{"compound": "Sc3N2", "space_group": "P-3m1", "method": "PET-OMAD-S (machine-learned potential)", "lowest zone-centre optic mode frequency (negative when imaginary) [cm⁻¹]": 146.0}
{"compound": "PbRbH2", "space_group": "C2", "method": "DFT (r2SCAN)", "density ρ [g/cm³]": 4.044, "average distance from each atom to its closest neighbor [angstrom]": 2.137, "a-axis lattice constant [angstrom]": 12.72, "lattice parameter b [angstrom]": 5.528, "cell length c [angstrom]": 8.946, "β (conventional cell) [°]": 129.7}
{"compound": "ZrSc4C4", "space_group": "I4/m", "method": "DFT-PBEsol", "formation enthalpy [eV per atom]": -0.47}
{"compound": "Pd3Ni3Na4", "space_group": "Cm", "method": "DFT (r2SCAN)", "remark": "doubtful", "transverse sound velocity vt of the polycrystalline aggregate [km s⁻¹]": 2.030, "Debye temperature from elastic constants [K]": 254.6}
{"compound": "AlGa3As2Sb2", "space_group": "Pmm2", "method": "SCAN+rVV10", "formation enthalpy [eV per atom]": -0.24}
{"compound": "ZnMgO2", "space_group": "P4/mmm", "system": "-1.5% uniaxial strain along [110]", "method": "B3LYP", "calculated lowest direct band-gap energy E_dir [eV]": 5.099, "experiment": "ZnMgO2 (alloy, P63mc): band gap 4.5 eV (film)"}
{"compound": "LuSbSe", "space_group": "I4/mmm", "method": "DFT-PBEsol", "Hill-averaged shear modulus GH [GPa]": 39.98, "E_VRH [GPa]": 102.3, "elastic modulus C11 [GPa]": 137.6, "elastic modulus C12 [GPa]": 82.60, "elastic modulus C13 [GPa]": 26.19, "elastic modulus C33 [GPa]": 154.1}
{"compound": "zirconium disulphide (ZrS2)", "space_group": "R-3m", "method": "HSE06+D3(BJ)", "calculated lowest direct band-gap energy E_dir [eV]": 2.177}
{"compound": "Pd2ZrAg", "space_group": "P4/mmm", "method": "v2-sregTM", "density of states N(E) averaged over approximately EF ± 0.2 eV [states/eV per atom]": 0.363, "mean Fermi velocity ⟨vF⟩ [10⁵ m/s]": 5.495}
{"compound": "InCu2La2", "space_group": "Immm", "method": "DFT-PBEsol", "lowest zone-centre optic mode frequency (negative when imaginary) [cm⁻¹]": 76.45}
{"compound": "InFrS2", "space_group": "C2/c", "method": "DFT (r2SCAN)", "mean In-site bond distance (CN = 4) [angstrom]": 2.483}
{"compound": "AlNbO4", "space_group": "P2/c", "method": "vdW-DF2", "calculated bandgap [eV]": 3.02}
{"compound": "Ni6VTa", "space_group": "Cmmm", "method": "DFT (r2SCAN)", "distance from vanadium to the furthest atom in its first coordination sphere [angstrom]": 2.523}
{"compound": "Cd3PBrI2", "space_group": "Pm", "method": "hybrid DFT (HSE06)", "calculated lowest direct band-gap energy E_dir [eV]": 2.132}
{"compound": "AgScSe2", "space_group": "R3m", "system": "+1.5% uniaxial strain along [0001]", "method": "DFT-PBEsol", "remark": "without LO-TO splitting", "top zone-centre optical mode [cm⁻¹]": 279}
{"compound": "ScHgGaAl", "space_group": "Pmmm", "method": "RPA@r²SCAN", "formation enthalpy [eV per atom]": -0.38}